- GeSi3O8 (C2), +2.4% biaxial strain in the (001) plane, other dimensions held: HSE06@PBE calculated bandgap energy 6.75 eV
- In2AsSb (C222), -1% uniaxial strain along [100]: PBEsol calculated bandgap energy 0.00 eV [experimental value: InAs0.50Sb0.50 (alloy, zinc blende, F-43m): band gap 0.11 eV (film, 5 K, magneto-infrared transmission)]
- WO3 (P4/nmm): HSE06 calculated bandgap energy 1.69 eV [experimental value: WO3 (P21/c): band gap 2.7 eV]
- Zn2Ga3AlO8 (R-3m), +1.5% biaxial strain in the (0001) plane: HSE06@PBE calculated bandgap energy 4.45 eV
- WMo7 (Im-3m): SCAN calculated bandgap energy 0.00 eV
- YAlS3 (Imma): WC calculated bandgap energy 1.09 eV
- La2Be3P4 (P-6m2), -0.75% biaxial strain in the (0001) plane: PBE calculated bandgap energy 0.00 eV
- Ru2GaP (P21), -2% uniaxial strain along [001]: r²SCANh (remark: doubtful: the step to a band edge, which was taken from another method's bands, may not hold here) calculated bandgap energy 0.52 eV